Simulation summary

Se5 Ta2 (Cmmm, no. 65) was studied in RPBE, where its DOS near E$_{F}$ (about ±0.2 eV) equals 0.592 states/eV per atom.

Within GGA-PBEsol, Li2 Mn1 O2 (P$\bar{3}$m1, no. 164) (under uniaxial strain of +0.5% in the [0001] direction) (remark: without LO-TO splitting) is found to have a highest-frequency Γ mode without LO–TO splitting of 570 1/cm.

Within GGA-PBEsol, Ba1 F4 Sr1 (P4/mmm, no. 123) (ε$_{biax}$ = -1% in the (100) plane) is found to have a theoretical lowest direct band-gap energy E$_{dir}$ of 6.471 eV.

When Mg2Ge (Fm-3m) is measured, the Debye temperature is 492 K (single crystal, from elastic constants). antifluorite Mg2Ge (Fm-3m) was studied in GGA-PBEsol, where its polycrystalline longitudinal elastic wave velocity v$_{l}$ equals 5.937 km/s, its S-wave velocity of the polycrystalline material equals 3.698 km/s and its elastic Debye temperature θ$_{D}$ equals 436.2 K.

Within MACE-MPA-0+D3(BJ) (machine-learned potential), tetragonal perovskite BaTiO$_{3}$ is found to have a lowest Γ-point phonon frequency excluding acoustic modes (imaginary reported as negative) of -141.2 1/cm.

A sheet of Se1 Sn1 was studied in r²SCAN (remark: doubtful: it relaxed to a cell whose proportions differ from the given one's by over 8%), where its electron affinity equals 3.25 eV.

Within GGA-PBE, a sheet of C3 Ge2 Pb1 (in-plane ε$_{xx}$ = ε$_{yy}$ = +1.2%) is found to have a DOS near E$_{F}$ (about ±0.2 eV) of 0.163 states/eV per atom.

Within rev-vdW-DF2, Cd1 O2 Pb1 (P4mm, no. 99) is found to have a D$_{calc}$ of 8.184 g/cm3, an average nearest-neighbor distance ⟨d$_{NN}$⟩ of 2.266 angstrom, a unit-cell parameter a of 4.263 angstrom and a mean distance between the cadmium site and the 4 closest atoms of 2.219 angstrom.

SnGe2SiO8 (C2) was studied in GGA-PBEsol, where its volume per atom equals 15.3 Å³/atom.

Ge3 Si2 Sn1 (Cm, no. 8) (Imm2 ordering) was studied in GGA-PBE, where its energy relative to the ordered Cc structure equals 2.840 meV atom⁻¹.

Within LDA, Al3 As1 N1 P1 (P3m1, no. 156) (ε$_{biax}$ = -0.8% in the (0001) plane) is found to have an E$_{strain}$ of 1.334 meV atom⁻¹ and a mean in-plane stress σ$_{∥}$ (positive = tensile) of -1.565 GPa.

Within GGA-PBE, F2 Lu1 Se2 Y1 (R$\bar{3}$m, no. 166) (ε$_{biax}$ = +0.8% in the (0001) plane) is found to have a strain along the (0001) plane normal of -0.368 %.

Measurements on Y (P63/mmc) at ambient pressure find a volume of 33.79 Å³/atom (diffraction). Y (Im$\bar{3}$m, no. 229) (pressurized to 6 GPa) was studied in GGA-PBEsol, where its volume per atom equals 27.7 Å³/atom.

Measurements on Bi2O2Se (I4/mmm) find a Young's modulus of 59.9 GPa. Bi2O2Se (I4/mmm) was studied in GGA-PBEsol, where its G$_{VRH}$ equals 34.72 GPa, its Young's modulus (Voigt–Reuss–Hill average) equals 91.98 GPa, its C$_{11}$ equals 164.3 GPa, its C$_{12}$ equals 78.65 GPa and its C$_{13}$ equals 47.76 GPa.

CoNi3Ge2Si2 (Pm) was studied in PET-OMat-S (machine-learned potential), where its lowest Γ-point phonon frequency excluding acoustic modes (imaginary reported as negative) equals 125.4 1/cm.

Within GGA-PBE, Co2 Mn3 Ni1 (P4/mmm, no. 123) (ε$_{biax}$ = -1.6% in the (001) plane) is found to have a unit-cell parameter a of 2.837 angstrom, a lattice parameter c of 8.767 angstrom, a D$_{calc}$ of 8.033 g/cm3, an average nearest-neighbor distance ⟨d$_{NN}$⟩ of 2.475 angstrom, a d$_{min}$(Ni–first shell) of 2.508 angstrom and a longest Ni bond length in the first coordination shell of 2.508 angstrom.

C2 Te1 Zn5 (P$\bar{6}$2m, no. 189) (ε$_{biax}$ = -3% in the (0001) plane) was studied in MACE-MPA-0+D3(BJ) (machine-learned potential) (remark: without LO-TO splitting), where its highest-frequency Γ mode without LO–TO splitting equals 569 1/cm.

Within GGA-PBEsol, CsCl-type AuMg is found to have a DOS near E$_{F}$ (about ±0.2 eV) of 0.280 states/eV per atom and an average Fermi velocity of 12.96 10⁵ m/s.

Within GLLB-SC, Cd1 Mg3 S4 (P$\bar{4}$3m, no. 215) ((111) plane strained biaxially by -4.5%, remaining dimensions unchanged) is found to have a hole effective mass m$_{h}$* harmonically averaged over directions of 0.695 m_0.

Within LDA, PbMnI₄ (R3̄m) (same cell size and shape as PbCdI₄) is found to have a largest atomic spin magnetic moment of 4.761 Bohr magnetons.

Within LDA, Ga3 W1 (I4/mmm, no. 139) is found to have a DOS near E$_{F}$ (about ±0.2 eV) of 0.728 states/eV per atom and an average Fermi velocity of 3.497 10⁵ m/s.

Within PET-OMAD-S (machine-learned potential), Au3 Mg1 (Pm$\bar{3}$m, no. 221) is found to have a polycrystalline longitudinal elastic wave velocity v$_{l}$ of 3.333 km/s, a S-wave velocity of the polycrystalline material of 1.401 km/s and an elastic Debye temperature θ$_{D}$ of 184.2 K.

YSc2Ga3N6 (Cm) was studied in PET-OMat-S (machine-learned potential), where its lowest Γ-point phonon frequency excluding acoustic modes (imaginary reported as negative) equals 37.93 1/cm.

Experimentally, ZnTe (P63mc) has a band gap of 2.3 eV (nanostructure, micro-photoluminescence of single nanowires at room temperature). Within HSE03, wurtzite ZnTe (P6$_{3}$mc, no. 186) is found to have a theoretical lowest direct band-gap energy E$_{dir}$ of 2.088 eV.